First-principles data

| Formula | Space group | Case | Theory | Remark | Volume per atom [A^3/atom] | experiment |
|---|---|---|---|---|---|---|
| cubic LaFeO3 | Pm-3m | at 5 GPa | DFT (PBE) | doubtful: the k-mesh, or the interpolation on it, may be too coarse | 11.3 | LaFeO3 (Pnma) at ambient pressure: volume 12.10 Å³/atom (50 K, diffraction) |
| O6Pb2SnTi | Amm2 | +0.5% biaxial strain in the (001) plane | PET-OMAD-S (machine-learned potential) | - | 13.1 | - |
| CuAu-ordered In0.5Ga0.5Sb | - | - | revPBE | - | 33.9 | - |
| MoSeTe | P3m1 | P3m1 order with 14% unlike pairs | DFT-LDA | - | 22.1 | - |
| NbPtYZn | Pm | +1% biaxial strain in the (001) plane | CHGNet 0.3.0 (machine-learned potential) | doubtful: it relaxed to a cell whose proportions differ from the given one's by over 8% | 19.9 | - |
| rock salt germanium carbide | - | -3% biaxial strain in the (001) plane | r2SCAN meta-GGA | - | 10.0 | - |
| AsBr6Cs2Cu | P4/mmm | at 1.5 GPa | DFT (PBEsol) | - | 28.4 | - |
| matlockite-type FIPb | - | - | PET-MAD-S 1.6 (machine-learned potential) | - | 27.2 | volume 26.33 Å³/atom (293 K, diffraction) |